hexagonal ZrO
functional: r2SCAN meta-GGA
remark: without LO-TO splitting
highest optical phonon frequency at Γ: 529 cm^-1

Mo4V3Ta in Pmmm, #47
functional: HSE06 hybrid DFT
ΔEf: -0.1 eV per atom

MoCaSrBaO6 in F-43m, #216
functional: HSE06+BSE
binding energy of the lowest Q = 0 exciton: 1.134 eV

Pd2In in Fd-3m
functional: MACE-MPA-0 (machine-learned potential)
lowest optical phonon frequency at Γ (imaginary shown as negative): -84.00 cm^-1

SnZnAg2STe3 in Cm, #8
functional: r2SCAN meta-GGA
ΔEf: -0.3 eV per atom

CdSnS2 in P3m1, #156
functional: r2SCAN meta-GGA
crystallographic density Dx: 4.738 g cm⁻³
average nearest-neighbor distance ⟨dNN⟩: 2.599 Å
lattice parameter a: 4.102 Å
c-axis lattice parameter: 7.099 Å
⟨dNN⟩ (Cd site, 10-fold coordination): 3.444 Å

ZnNa2SiSe4 in I-42m, #121
functional: DFT (PBEsol)
electron effective mass: 0.38 mₑ

Zn2AuBa in R3m, #160, in the BaCuZn2 lattice
functional: DFT (PBEsol)
product of resistivity and electron mean free path in the ab plane: 10.67 10⁻¹⁶ Ω m²
c-axis resistivity–mean free path product: 28.70 10⁻¹⁶ Ω m²

KIrTe2 in P-3m1
functional: optB88-vdW
calculated energy band gap: 0.8 eV

RbCsBr2 in P-3m1, #164, superlattice with 2/2 periodicity
functional: WC
calculated energy band gap: 4.0 eV

Sn2NiPd in P4/mmm, #123
functional: PET-OMat-S (machine-learned potential)
volume per atom: 18 Å³ per atom

Fe2Pt in Cmmm, on the lattice of Fe2Co
functional: WC
N(E) within ~0.2 eV of EF: 1.084 states/eV per atom
spin polarisation in the vicinity of the Fermi level: -31.42 %
maximum local spin moment: 2.526 Bohr magnetons

pyrite-type PdN2 in Pa-3, #205
functional: r2SCAN meta-GGA
lattice parameter a: 5.015 Å
crystallographic density Dx: 7.081 g cm⁻³
average nearest-neighbor distance ⟨dNN⟩: 1.555 Å

ZnTaVO6 in P1, +2% biaxial strain in the (001) plane
functional: v2-sregTM
calculated minimum direct band gap: 2.616 eV

inverse Heusler SnRuMn2, (111)-plane biaxial strain: -1%
functional: r2SCAN meta-GGA
lattice parameter a: 6.281 Å
crystallographic density Dx: 8.836 g cm⁻³
average nearest-neighbor distance ⟨dNN⟩: 2.708 Å
shortest Sn nearest-neighbour distance: 2.713 Å
d_max from Sn to its first coordination shell: 2.740 Å
out-of-plane strain normal to (111): 0.611 %

PbCdF6 in R-3, #148
functional: SevenNet-0 (machine-learned potential)
remark: doubtful: it relaxed to a cell whose proportions differ from the given one's by over 8%
volume per atom: 18 Å³ per atom

AlBN2 in R3m, +1% biaxial strain in the (0001) plane
functional: HSE06 hybrid DFT
calculated energy band gap: 4.5 eV

Na2RbH3 in Immm, #71, uniaxial strain ε = +0.75% along [001]
functional: HSE06 hybrid DFT
calculated energy band gap: 4.0 eV

SO2Cl2 in Fdd2, #43, at 6 GPa
functional: optB88-vdW
volume per atom: 17 Å³ per atom

ZnMgS2 in Pna2_1, #33, (001)-plane biaxial strain: +0.5%
functional: PET-OMat-S (machine-learned potential)
volume per atom: 22 Å³ per atom

GaY5N6 in P2/m, #10
functional: HSE06 hybrid DFT
electron effective mass: 0.27 mₑ

SiS2 in Pna2_1, #33
functional: PET-OMAD-S+D3(BJ) (machine-learned potential)
volume per atom: 20 Å³ per atom
experimental value: SiS2 (I-42d): volume 21.34 Å³/atom (diffraction)

Ag2BaGe3 in P6/mmm, #191
functional: PET-OMat-S (machine-learned potential)
lowest optical phonon frequency at Γ (imaginary shown as negative): 17.37 cm^-1

Nb6PdRh in Pm-3
functional: r2SCAN meta-GGA
polycrystalline P-wave velocity: 5.841 km s⁻¹
isotropic aggregate VS: 2.997 km s⁻¹
elastic-constant Debye temperature TD: 387.5 K